Lattice constant a: theory against experiment

Ti3AlN (Pm-3m). Calculations give 4.128 Å with DFT (PBE), 4.117 Å with DFT (r2SCAN) and 4.087 Å with DFT (PBEsol). Experiment gives 4.112 Å (cubic) and 4.11 Å (cubic antiperovskite).

C5H12O4 (I-4). Calculations give 6.014 Å with HSE06+D3 and 6.019 Å with r2SCAN+rVV10. Experiment gives 6.087 Å (15 K, diffraction).

Mn2B (I4/mcm). Calculations give 5.022 Å with DFT (r2SCAN) and 5.011 Å with DFT (PBEsol). Experiment gives 5.148 Å (CuAl2 type, X-ray diffraction), 5.149 Å (tetragonal) and 5.15 Å (CuAl2 type (C16)).

CsMgH3 (R-3m). Calculations give 6.226 Å with hybrid DFT (HSE06) and 6.228 Å with DFT (r2SCAN). Experiment gives 6.252 Å (X-ray and neutron powder diffraction at ambient conditions).

double perovskite Ba2MnMoO6 (Fm-3m). Calculations give 8.271 Å with PBE+U, 8.187 Å with DFT (r2SCAN) and 8.211 Å with DFT (PBE). Experiment gives 8.182 Å (diffraction) and 8.163 Å (1.5 K, high-resolution neutron powder diffraction).

MAX-phase Cr2GaN. Calculations give 2.914 Å with DFT (r2SCAN) and 2.859 Å with DFT (PBEsol). Measurements give 2.875 Å (211 MAX phase).

K2MnV2O7 (P-421m). Calculations give 8.536 Å with DFT (PBEsol) and 8.756 Å with PBE+U. Measurements give 8.609 Å (single crystal, single-crystal X-ray diffraction).

A15 V3Pd (Pm-3n). Calculations give 4.709 Å with DFT-LDA, 4.786 Å with DFT (r2SCAN) and 4.75 Å with DFT (PBEsol). Experiment gives 4.816 Å (Cr3Si type) and 4.828 Å (A15).